How well do first-principles methods describe C8H12IN3 (P-1)?

Volume
- calculated, r²SCAN+rVV10: 10.83 Å³/atom
- experiment: 11.36 Å³/atom (140 K, diffraction)
- experiment: 11.38 Å³/atom (143 K, diffraction)